Formula & Space group & System & Functional & Remark & Result & lab value \\
\hline
AgIrW₂ & No. 25 & - & PET-OMat-S (machine-learned potential) & - & shear modulus (Hill average) 102.8 GPa; Young's modulus (Hill average) 272.2 GPa; Poisson's ratio (Hill average) 0.324; longitudinal speed of sound in a polycrystal 4.729 km/s; transverse speed of sound in a polycrystal 2.413 km/s; elastic Debye temperature 321.4 K & - \\
In₃Te₂S & No. 164 & - & SevenNet-l3i5 (machine-learned potential) & - & lowest optical phonon at the zone centre (negative if imaginary) 46.28 cm⁻¹ & - \\
Ti₅ZrC₂N₂ & No. 5 & - & GFN1-xTB (tight binding) & without LO-TO splitting & highest zone-center phonon frequency 558 cm-1 & - \\
SnZnO₂ & No. 99 & - & LDA & - & calculated band gap 1.45 eV & - \\
SnZn₂GeO₆ & No. 12 & +1% strain applied along the [001] axis & PBEsol & - & volume 11.5 Å³/atom & - \\
CdCl₂ (cadmium(II) chloride) & - & 2D sheet & HSE06@PBE & - & ionization energy 8.95 eV & - \\
Cs₂NaYCl₆ (cesium sodium yttrium chloride) & No. 123 & P4/mmm ordering, 33% unlike pairs & PET-OMat-S (machine-learned potential) & - & energy relative to the Fm-3m order 69.11 meV/atom & - \\
ZnBeS₂ & No. 156 & (0001) plane strained biaxially by +3% & PBE & - & lowest optical phonon at the zone centre (negative if imaginary) 112.6 cm⁻¹; mean electronic relative permittivity 5.485 & - \\
TiZrGeSi₃ & No. 5 & (001) plane strained biaxially by +2%, remaining dimensions unchanged & LDA & - & calculated band gap 0.00 eV & - \\
Li₄PH & No. 88 & - & PBEsol & - & hole mass (harmonic mean over directions) 1.302 m_e; shear modulus (Hill average) 14.09 GPa; Young's modulus (Hill average) 36.65 GPa; elastic constant C11 41.80 GPa; elastic constant C12 23.00 GPa & - \\
AlGaCu₂O₄ & No. 164 & +2% strain applied along the [0001] axis & GW (G₀W₀@PBE) & - & calculated band gap 2.36 eV & unstrained CuAl0.5Ga0.5O2 (alloy, R-3m): band gap 2.84 eV (optical absorption) \\
Ag₂Pt₃Ru₅ & No. 65 & - & PBE & - & density of states within about 0.2 eV of the Fermi level 1.461 states/eV per atom; spin polarisation near the Fermi level 0.22 %; largest spin moment on one atom 0.355 μB & - \\
CuRe & No. 123 & with the lattice vectors of TaCu & revPBE & - & density of states within about 0.2 eV of the Fermi level 0.810 states/eV per atom; mean Fermi velocity 4.449 10⁵ m/s & - \\
Ti₃C₂Si MAX phase & - & (0001) plane strained biaxially by +3%, remaining dimensions unchanged & PBE & - & mean distance to the nearest neighbour 2.249 Å; shortest distance from Ti to its first shell of neighbours 2.126 Å; longest distance from Ti to its first shell of neighbours 2.234 Å & - \\
TiBr₂ (titanium dibromide) & No. 164 & - & LDA & - & net magnetic moment 0.00 μB/atom & - \\
NbKH₃ & No. 221 & (111) plane strained biaxially by +1% & PBEsol & - & energy relative to the unstrained cell 0.683 meV/atom; mean in-plane stress, positive in tension 1.404 GPa & - \\
CrTi₂N₃ & No. 71 & - & SevenNet-l3i5 (machine-learned potential) & without LO-TO splitting & highest zone-center phonon frequency 553 cm-1 & - \\
BeSiP2 & P-6m2 & - & PBE & - & density of states within about 0.2 eV of the Fermi level 0.460 states/eV per atom; mean Fermi velocity 6.475 10⁵ m/s & - \\
Co₅Pd₃Si₈ & No. 8 & - & MACE-MPA-0 (machine-learned potential) & - & volume 12.8 Å³/atom & - \\
Mn₂In₂O₇ & No. 227 & ferromagnetic & LDA+U & - & largest spin moment on one atom 3.024 μB & - \\
V (vanadium) & No. 229 & - & LDA & - & bulk modulus 207 GPa & bulk modulus 161.9 GPa (298 K) \\
MgFeMo2O8 & C2/m & - & PBE+U & - & largest spin moment on one atom 3.750 μB & - \\
Nb₅TaAsP₅ & No. 8 & shear strain of +1.5% between the [001] and [010] directions & rSCAN & - & density of states within about 0.4 eV of the Fermi level 0.226 states/eV per atom & - \\
BaSrCuO3 & Imm2 & -1.5% biaxial strain in the (001) plane & PBEsol & - & lattice constant a 3.606 Å; lattice constant b 3.968 Å; lattice constant c 12.88 Å; density 6.064 g/cm³; mean distance to the nearest neighbour 2.155 Å; shortest distance from O to its first shell of neighbours 1.912 Å & - \\